RbGaSb4 (Pnma), temperature: 300, bands: hse06, carriers: holes, doping: 19 by perturbation theory (r2SCAN) -> optical dielectric constant (AMSET input) 11.1
NaTaSe2 (P63/mmc) by r2SCAN -> shear elastic modulus 47 GPa, modulus of elasticity 116 GPa
Be2Ge5N8 (P21/m) by r2SCAN -> average volume per atom 10.5 Å³ per atom
Ti2Ge (I4/mmm) by PBEsol -> B0 136 GPa
KNaNb2O6 (KNN) (R3) by r2SCAN -> static εr 45.1; vs experiment: KNaNb2O6 (alloy, Amm2): static permittivity 450 (300 K)
Rb3Cd7TlIn3Sb13 (Cm) by r2SCAN+rVV10 -> B0 39 GPa
SrCu2Ge2O7 (Pnma) by r2SCAN+U -> site magnetic moment (max.) 0.68 μ_B, μ0M 0.00 T, energy of the lowest non-ferromagnetic order relative to the ferromagnetic state -34.9 meV per magnetic atom
PbLaY3Ge3O13 (P63) by r2SCAN -> net magnetic moment μ 0.00 μB per atom
Ni3B (trinickel boride) (Pnma) by r2SCAN -> mass per unit volume 8.48 g/cm^3, signed distance to the hull of all other phases (positive above) -13 meV atom⁻¹, cohesion energy 5.28 eV/atom, DOS(EF) 0.65 per eV per atom; vs experiment: density 8.17 g/cm³ (298 K)
NaAgIn2Se4 (P2/m) by phonons at Γ and the response to a field (r2SCAN+rVV10) -> static dielectric constant used in AMSET 24.2, effective polar phonon energy 20 meV
Mg7Ge2Bi2 (P-4m2) by HSE06 -> calculated Eg^dir 0.82 eV, mass per unit volume 4.29 g/cm^3
NiMn2GeO6 (R3) by r2SCAN+U -> calculated band gap Eg 0.95 eV
TaSe3 (tantalum triselenide) (P21/m) by r2SCAN+rVV10 -> average volume per atom 22.6 Å³ per atom
MgAl2Si2 (P-3m1) by r2SCAN+rVV10 -> mass per unit volume 2.35 g/cm^3, signed distance to the hull of all other phases (positive above) 39 meV atom⁻¹, cohesion energy 3.81 eV/atom, DOS(EF) 0.13 per eV per atom
Ti8C3N4 (C2/m) by isotropic Eliashberg theory in r2SCAN -> isotropic Eliashberg Tc 0.0 K
CaPb4Se5 (R-3m) by derived from AMSET without the carriers' screening of phonons (r2SCAN's bands fitted to HSE06's, with spin-orbit coupling), and from the phonons' Boltzmann equation (r2SCAN+rVV10) -> figure of merit zT at 600 K and optimal hole doping, with κl scaled from its 300 K value 0.2